| crystal | space group | functional | volume [Å³ per atom] | experiment |
|---|---|---|---|---|
| BaTeO₃ | No. 76 | r²SCAN | 19 | BaTeO3 (P21/m): volume = 18.76 Å³/atom (diffraction) |
| NH₄In₄IBr₄ | No. 11 | r2SCAN+rVV10 | 24 | - |
| Ba₃Al₂Ge₄ | No. 157 | r²SCAN | 28 | - |
| Mn₂PdRhTe₂ | No. 115 | r²SCAN | 20 | - |
| DyPdCuSi2 | I-4m2 | r²SCAN | 16 | - |
| TiTaO4 | Cmm2 | r²SCAN | 11 | - |
| Ba₄Zn₄Sn₁₉ | No. 217 | r2SCAN+rVV10 | 30 | - |
| InTi5N4 | P-3m1 | r²SCAN | 11 | - |
| NiTaN₂ | No. 12 | r²SCAN | 12 | - |
| GaAlSiO₄ | No. 33 | r²SCAN | 14 | - |
| ZrSn₂O₆ | No. 136 | r²SCAN | 12 | - |
| Tb₃PS₂ | No. 71 | r²SCAN | 22 | - |
| Hf₂Zr₃Ir₃ | No. 193 | PBEsol | 19 | - |
| RbNbS₂ | No. 187 | r2SCAN+rVV10 | 21 | - |
| RuPtAl₂ | No. 4 | r²SCAN | 14 | - |
| ErReO₅ | No. 20 | PBE0 | 16 | - |
| Ti₂TaWC₄ | No. 119 | r²SCAN | 10 | - |
| CdGe₂Se | No. 31 | HSE06 | 26 | - |
| IrPd₂Ag | No. 166 | r²SCAN | 15 | - |
| Ca₂BeN₂ | No. 139 | r²SCAN | 14 | - |
| Sr₄La₄Al₅TaSi₂O₂₄ | No. 111 | r²SCAN | 11 | - |
| CrFeAl₄ | No. 65 | revTPSS | 13 | - |
| breyite (CaSiO3) | P-1 | r²SCAN | 13 | volume = 12.56 Å³/atom (diffraction) |
| Li₄CuZnSi₂ | No. 122 | r²SCAN | 13 | - |